DFT results

When Ge2SeS (alloy, Pnma) is measured, the smallest direct gap is 1.38 eV (polarised absorption and photoreflectance). At the HSE06+D3 level, Ge2SeS (space group P21/m) shows a calculated direct gap E_g^dir of 1.62 eV, a mass density of 4.77 g/cm^3 and an energy relative to competing phases of 7 meV atom⁻¹.
Experiment gives BaTa2O6 (tetragonal, P4/mbm) a band gap of 3.8 eV. At the HSE level, barium metatantalate (space group P63/mcm) shows a calculated direct gap E_g^dir of 6.09 eV.